rhombohedral molybdenum disulfide, two-dimensional (2D) nanosheet, 1 layer | DFT-LDA | calculated E_gap: 1.78 eV
TiTa2Si6 [C222], (001) surface, 19.7 Å film | GGA-PBEsol | electron work function: 4.19 eV
rock-salt strontium oxide | PET-MAD-S 1.6+D3(BJ) (machine-learned potential) | mean atomic volume: 17.0 A^3/atom; vs experiment: volume = 17.19 Å³/atom (298 K, diffraction)
ordered ZnS0.5Se0.5(11-20) surface [R3m, rhombohedral], 3.9 Å film | HSE06@PBE | ionization potential: 6.69 eV
CdZn2Mg3O6 [P31m, trigonal] | GGA-PBEsol | E_f: -1.99 eV atom⁻¹
InGaPAs [R3m], (11-20) surface, 6.2 Å film | HSE06@PBE | calculated E_g^dir: 1.424 eV
In2TeSe, sheet | PBE+D3(BJ) | calculated E_gap: 1.37 eV
Al2Mg [I4_1/amd, tetragonal], Si atom occupying an Al lattice site, under +1.5% of biaxial strain in the (001) plane, 1 in 16 | GGA-PBE (remark: doubtful: it includes the strain energy of another functional's geometry) | substitutional energy: 0.18 eV
CrOsSb3As [Pm, monoclinic] | GGA-PBEsol | electronic DOS in a window of about ±0.4 eV centered on the Fermi energy: 0.345 states/eV per atom | spin polarisation near the Fermi level: -53.36 % | largest atomic spin magnetic moment: 1.990 Bohr magnetons
NiNbO4 [P2/c], (001) surface, 9.9 Å film | HSE (remark: doubtful: this k-mesh is coarse for a metal) | conduction band minimum below the vacuum level: 6.68 eV
NbTa2C3(110) surface [I4/mmm, tetragonal], 4.5 Å film | GGA-PBE | electron work function: 3.33 eV
ordered In0.5Ga0.5Se [Pmn2_1, orthorhombic], two-dimensional (2D) nanosheet, 2 layers | r2SCAN+D4 | ionization potential: 5.83 eV
TaWN2 [P-6m2, hexagonal] | rev-vdW-DF2 | electronic DOS in a window of about ±0.4 eV centered on the Fermi energy: 0.391 states/eV per atom
SnTe2 [Pa-3], (001) surface, 14.9 Å film | PET-OMAD-S (machine-learned potential) | surface energy: 0.09 J m-2
MgSnAs2 [R3m], (11-20) surface, 6.4 Å film | GGA-PBE | ionization potential: 5.01 eV
RuPd2NiGe2 [P-4m2], (001) surface, 19.5 Å film | DFT-LDA | electron work function: 4.85 eV
vacancy-ordered double perovskite Cs2SnCl6 [Fm-3m], (111) surface, 6.0 Å film | GGA-PBEsol | surface energy: 0.07 J m-2
NiAsP [Pca21], (010) surface, 5.6 Å film | DFT-LDA (remark: doubtful) | electronic DOS in a window of about ±0.2 eV centered on the Fermi energy: 0.166 states/eV per atom
defect chalcopyrite ZnGa2Te4 [I-4] | GGA-PBE | m_h* (harmonic average over directions): 0.208 m0 | highest Γ-point phonon frequency of the simulation cell: 203.3 cm⁻¹
VO2, (100) film, about 11 Å thick | PW91 | magnetic moment per atom: 0.33 μB per atom
Pt4Ir [I4/m, tetragonal] | MACE-MPA-0 (machine-learned potential) | lowest zone-center optical phonon frequency (negative if imaginary): 86.45 cm⁻¹
Nb2TaC3 [P-3m1, trigonal] | PET-MAD-S 1.6 (machine-learned potential) | mean atomic volume: 11.3 A^3/atom
Ru2YSi2 [I4/mmm, tetragonal], Zr atom occupying an Y lattice site, 1 in 5 | GGA-PBEsol | electronic DOS in a window of about ±0.4 eV centered on the Fermi energy: 0.506 states/eV per atom
rock-salt RbF [Fm-3m], (001) surface, 17.2 Å film | GGA-PBE | average nearest-neighbor distance ⟨d_NN⟩: 2.838 Å | slab thickness between the outermost nuclei: 14.34 Å | minimum atomic pair distance r_min: 2.812 Å
cadmium tin arsenide [R-3m, rhombohedral] | GGA-PBEsol | mean atomic volume: 22.2 A^3/atom
CdMgSSe [P3m1], (11-20) surface, 6.3 Å film | GGA-PBEsol | calculated E_g^dir: 2.408 eV
FePtNi2 [Pmmm], (110) surface, 8.4 Å film | DFT-LDA | electron work function: 5.39 eV
cubic titanium carbide | GGA-PBE | a: 4.335 Å; vs experiment: a = 4.32 Å
TiTaC2(110) surface [P4/mmm, tetragonal], 4.4 Å film | GGA-PBE | average nearest-neighbor distance ⟨d_NN⟩: 2.146 Å | slab thickness between the outermost nuclei: 2.288 Å | minimum atomic pair distance r_min: 2.135 Å
Pb3SSeTe [P3m1, trigonal] | r2SCAN+rVV10 | calculated width of the largest electronic gap close to E_F: 0.720 eV | calculated energy of the lowest unoccupied state relative to the highest occupied state: 0.720 eV
titanium dioxide [P6_3/mmc, hexagonal] | HSEsol | calculated E_gap: 4.84 eV; vs experiment: TiO2 (phase not stated): band gap = 3.05 eV (above 800 K)
D023 zirconium trialuminide(100) surface, 4.0 Å film | DFT-LDA | electron work function: 4.13 eV; vs experiment: ZrAl3 (phase not stated): work function = 3.31 eV (1400 K, approximate)